Within DFT-PBEsol, RbHS (space group P21/m) is found to have a lattice parameter along the a axis of 4.552 Å, a unit-cell edge length b of 5.044 Å and a lattice parameter c of 6.813 Å. Within DFT-r2SCAN, cobalt monoboride (space group No. 63) is found to have a lattice parameter along the a axis of 2.842 Å, a unit-cell edge length b of 7.134 Å, a lattice parameter c of 3.012 Å, a crystallographic density Dx of 7.584 g/cm³, a ⟨dNN⟩ of 1.944 Å and an average bond length from Co to its 7 closest atoms of 2.099 Å. Experiment gives CoB (Pnma) a density of 7.25 g/cm³ (single crystal, 291 K, specific gravity). Within r2SCAN+rVV10, Tl2SnF2Cl4 (space group No. 12) is found to have a lattice parameter along the a axis of 9.011 Å, a unit-cell edge length b of 9.849 Å, a lattice parameter c of 6.637 Å, a crystallographic density Dx of 5.403 g/cm³, a ⟨dNN⟩ of 2.396 Å and an interaxial angle β in the conventional cell of 132.4 degrees. Within DFT-r2SCAN, Co substituting for Rh in BaRhZn2 (space group No. 160) (1 out of 8) is found to have a lattice parameter along the a axis of 4.373 Å, a lattice parameter c of 16.98 Å, a mean dopant–neighbour distance over the 6 closest atoms of 2.500 Å and an atomic volume change ΔΩ/Ω0 of -0.763 %. P substituting for C (next to 6 Zr) in ordered Hf0.25Zr0.75C (space group No. 166) (1 out of 16) was studied in DFT-r2SCAN, where its lattice parameter along the a axis equals 3.345 Å, its lattice parameter c equals 32.82 Å, its mean dopant–neighbour distance over the 6 closest atoms equals 2.482 Å and its atomic volume change ΔΩ/Ω0 equals 2.522 %. Within DFT-r2SCAN, Mg substituting for Ag (site 2 of 4) in Ag4Cu5 (space group No. 156) (x_Mg = 3.57%) is found to have a lattice parameter along the a axis of 2.749 Å, a lattice parameter c of 19.57 Å, a mean dopant–neighbour distance over the 12 closest atoms of 2.846 Å and an atomic volume change ΔΩ/Ω0 of -0.022 %. Within DFT-r2SCAN, F substituting for O (site 3 of 12) in Sr3LaTa2Fe2O12 (space group No. 1) (x_F = 4.17%) is found to have a lattice parameter along the a axis of 5.676 Å, a unit-cell edge length b of 5.668 Å, a lattice parameter c of 7.958 Å, a mean dopant–neighbour distance over the 2 closest atoms of 2.169 Å and an atomic volume change ΔΩ/Ω0 of 1.034 %. Within DFT-HSE06, HfGeO4 (space group P-421m) is found to have a lattice parameter along the a axis of 4.618 Å, a lattice parameter c of 6.131 Å, a crystallographic density Dx of 8.006 g/cm³, a ⟨dNN⟩ of 1.925 Å and a closest atom–atom distance of 1.888 Å. Ga substituting for In (site 3 of 5) in In5Al2P7 (space group No. 1) (1 out of 10) was studied in DFT-r2SCAN, where its lattice parameter along the a axis equals 4.062 Å, its unit-cell edge length b equals 7.033 Å, its lattice parameter c equals 12.19 Å, its mean dopant–neighbour distance over the 4 closest atoms equals 2.386 Å and its atomic volume change ΔΩ/Ω0 equals -1.664 %. Ni substituting for Pt in LaPtCu4 (space group No. 187) (1 out of 6) was studied in DFT-r2SCAN, where its lattice parameter along the a axis equals 5.164 Å, its lattice parameter c equals 4.162 Å, its mean dopant–neighbour distance over the 6 closest atoms equals 2.513 Å and its atomic volume change ΔΩ/Ω0 equals -1.094 %. Within DFT-HSE06, thallic fluoride (space group No. 62) is found to have a lattice parameter along the a axis of 5.835 Å, a unit-cell edge length b of 7.130 Å, a lattice parameter c of 4.951 Å, a crystallographic density Dx of 8.428 g/cm³, a ⟨dNN⟩ of 2.162 Å and a closest atom–atom distance of 2.119 Å. When TlF3 (Pnma) is measured, a = 5.81, b = 6.97, c = 4.84 Å (diffraction, on the paper's own axes) and the density is 8.65 g/cm³ (orthorhombic). Within DFT-r2SCAN, In5Al (space group No. 69) is found to have a lattice parameter along the a axis of 10.13 Å, a unit-cell edge length b of 10.13 Å and a lattice parameter c of 11.99 Å. Within DFT-r2SCAN, Al substituting for Ag (site 2 of 2) in Ag3PSe4 (space group No. 31) (1 out of 12) is found to have a lattice parameter along the a axis of 7.983 Å, a unit-cell edge length b of 7.539 Å, a lattice parameter c of 6.541 Å, a mean dopant–neighbour distance over the 6 closest atoms of 2.846 Å and an atomic volume change ΔΩ/Ω0 of 0.781 %. Within DFT-r2SCAN, Cd substituting for Mg in ordered Mg0.5Zn0.5S (space group No. 156) (1 out of 9) is found to have a lattice parameter along the a axis of 3.913 Å, a lattice parameter c of 6.404 Å, a mean dopant–neighbour distance over the 4 closest atoms of 2.511 Å and an atomic volume change ΔΩ/Ω0 of 0.710 %. Within DFT-r2SCAN, C substituting for O (6-fold site) in barium zirconium oxide (space group No. 140) (x_C = 16.7%) is found to have a lattice parameter along the a axis of 5.912 Å, a lattice parameter c of 8.922 Å, a mean dopant–neighbour distance over the 2 closest atoms of 2.326 Å and an atomic volume change ΔΩ/Ω0 of 4.899 %. Bi substituting for In in YInO3 (space group P63cm) (1 in 6) was studied in DFT-HSE06, where its lattice parameter along the a axis equals 6.318 Å, its lattice parameter c equals 12.36 Å, its mean dopant–neighbour distance over the 5 closest atoms equals 2.251 Å and its atomic volume change ΔΩ/Ω0 equals 2.162 %.